Computed values

- Hf6ON (R-3), temperature: 300, mass of: O, mass: 100.0: Boltzmann equation in r²SCAN, with O's mass set to 100 (remark: without scattering by electrons; metallic, and in good metals electrons carry most of the heat; the lattice part leaves out scattering by electrons, so may be too high) κl,b (300 K, BTE, r2SCAN, mass substitution on one element) 10.49 W/(m·K), κph ∥ c (300 K, phonon BTE, DFT-r2SCAN, modified mass for one element) 12.75 W/(m·K)
- BeCd3Te4 (P-43m, cubic): r²SCAN0 computed minimum direct band gap 2.99 eV, computed Eg^SOC 2.69 eV, crystal density 5.69 g/cm^3, decomposition energy ΔEd (compound minus competing phases) 38 meV atom⁻¹
- Ti3AgSe6 (R-3, rhombohedral): r²SCAN, with independent particles extinction coefficient κ of the film at a wavelength of 248 nm 1.91, film RI at 248 nm 1.78
- InAsSe (Pnma, orthorhombic), temperature: 600, bands: hse06, doping: 19: Boltzmann transport with scattering in proportion to the density of states (r²SCAN's bands fitted to HSE06's, with spin-orbit coupling) Seebeck coefficient at 600 K and an electron concentration of 10¹⁹ cm⁻³ (scattering rate proportional to the DOS) -214 μV K⁻¹, thermopower at 600 K for 10¹⁹ cm⁻³ hole doping with a scattering rate proportional to the density of states 347 μV K⁻¹
- Cd3ZnSe4 (P-43m): HSE06 cell volume per atom 27.4 Å³/atom
- V4Ni2O9 (Cc, monoclinic): r²SCAN+U with the gap of HSE06, with independent particles extinction coefficient κ of the film at a wavelength of 248 nm 0.88, film RI at 248 nm 2.51
- ScCuBaS3 (Cmcm, orthorhombic): r²SCAN+rVV10 crystal density 4.49 g/cm^3, decomposition energy ΔEd (compound minus competing phases) -72 meV atom⁻¹, E_coh 5.22 eV/atom
- ReNi2 (Immm): G₀W₀@r²SCAN G0W0 electron lifetime at 2 eV 4.0 fs, mean free path for inelastic scattering of 2 eV electrons at the G0W0 level 2.01 nm, mean free path for inelastic scattering of 5 eV electrons at the G0W0 level 1.8 nm, hot-hole lifetime at 2 eV (G0W0) 5.7 fs, inelastic mean free path (IMFP) of 2 eV holes from G₀W₀ 1.4 nm
- Cu3SiSe4 (I-42m, tetragonal): r2SCAN total magnetic moment per atom 0.00 μB/atom
- VTi2O4 (C2/m, monoclinic): r²SCAN+U cell volume per atom 11.2 Å³/atom
- Au3Pd2Y3 (P-62m, hexagonal): Ziman's formula (on r²SCAN's electron-phonon coupling, with PBEsol's spin-orbit correction) temperature coefficient of the phonon-limited resistivity at 300 K (r2SCAN, with any spin-orbit correction) 0.344 % per K
- Bi2RhCa (Cmcm, orthorhombic): r2SCAN cell volume per atom 27.3 Å³/atom
- chalcopyrite MgGeAs2: HSEsol (remark: without LO-TO splitting) top zone-centre optical mode 300 cm⁻¹
- Zr3O (R-3c): r²SCAN, for the best-conducting or the mean polarisation (remark: above a zero of ε1 at 0.31 eV that is too damped to count) energy ħω_pl of the lowest plasma resonance (highest-conductivity or mean polarisation) 14.50 eV
- CF4 phase II, (11-1) surface plane: r²SCAN+rVV10 surface energy γ 0.10 J/m2
- In4Pt4Ba3 (Immm, orthorhombic): r2SCAN formation enthalpy -0.83 eV/atom
- KCuHfS3 (Cmcm): r²SCAN+rVV10 shear modulus 32 GPa, elastic modulus 79 GPa
- wurtzite BeO (P63mc, hexagonal): r²SCAN0 cell volume per atom 6.7 Å³/atom [experimental value: volume 6.90 Å³/atom (diffraction)]
- PbRbIO6 (P6322, hexagonal), gap: HSE06, wavelength: 589, thickness: 500: an independent-particle absorption spectrum (r²SCAN, shifted to HSE06's gap) computed optical absorption edge minus bandgap 0.85 eV, refractive index n (λ = 589 nm) 1.84, optical birefringence at 589 nm 0.117
- CoNi2Sn4 (C2/m): r2SCAN compression modulus 116 GPa
- MoWB2 (Amm2, orthorhombic): r2SCAN total magnetic moment per atom 0.00 μB/atom
- RhAgK2I6 (P-3m1, trigonal): r²SCAN+rVV10 crystal density 4.62 g/cm^3, decomposition energy ΔEd (compound minus competing phases) 83 meV atom⁻¹, E_coh 2.75 eV/atom
- MgFeO4 (P2/c): r2SCAN crystal density 4.07 g/cm^3, decomposition energy ΔEd (compound minus competing phases) 174 meV atom⁻¹, E_coh 4.49 eV/atom
- Cu2AsS3 (Cmc21, orthorhombic): r2SCAN formation enthalpy -0.23 eV/atom
- MoTi5N6 (C2/m, monoclinic), (131) surface plane: r2SCAN workfunction 2.94 eV
- KNi4P2 (R-3m): r2SCAN total magnetic moment per atom 0.00 μB/atom
- Ti4YN6 (Cmcm, orthorhombic): r2SCAN fraction of the positive contribution to thermal expansion canceled by modes with negative Grüneisen parameters at 300 K (r2SCAN) 0.00 %, direction-averaged CLTE at 300 K (full QHA with r2SCAN) 7.9 10⁻⁶/K
- GaTcRu2 (Fm-3m, cubic): r2SCAN compression modulus 258 GPa
- NaCl-type GdTe: r2SCAN maximum local magnetic moment 7.15 μB, saturation magnetic polarisation Js 0.00 T, modulus of the electron spin polarization P(EF) 0.00 %, min(E_non-FM) − EFM -55.1 meV per magnetic atom
- Bi7O5F11 (C2, monoclinic): r²SCAN with independent particles and HSE06's gap Abbe number 32.0, polarization-dependent absorption edge shift 0.33 eV, ε∞ (IPA) 3.93, theoretical maximum solar cell efficiency for a film 500 nm thick 0.0 %, absorption coefficient at 589 nm 0.00 per μm
- Co6FeMn (Amm2, orthorhombic): r²SCAN+DMFT at 600 K with a fixed double counting visible light transmittance of a 10 nm metal film (DMFT) 20 %, energy gap of the paramagnetic phase in the DMFT optical-response calculation 0.0 eV, optical spectral weight ratio SW_DMFT/SW_band (0.5 eV cutoff) 61 %, optical absorption coefficient α at λ = 5000 nm (DMFT) 39.7 per μm, DMFT reflectance at 5000 nm 89 %, share of incident solar energy absorbed by a flat surface in DMFT 29.1 %
- MgHgO2 (R-3m), start: r²SCAN: G₀W₀@r²SCAN smallest vertical quasi-particle gap at the G₀W₀ level with an r²SCAN reference 4.11 eV, energy difference between the lowest direct and fundamental quasiparticle gaps (G₀W₀, r²SCAN starting point) 0.50 eV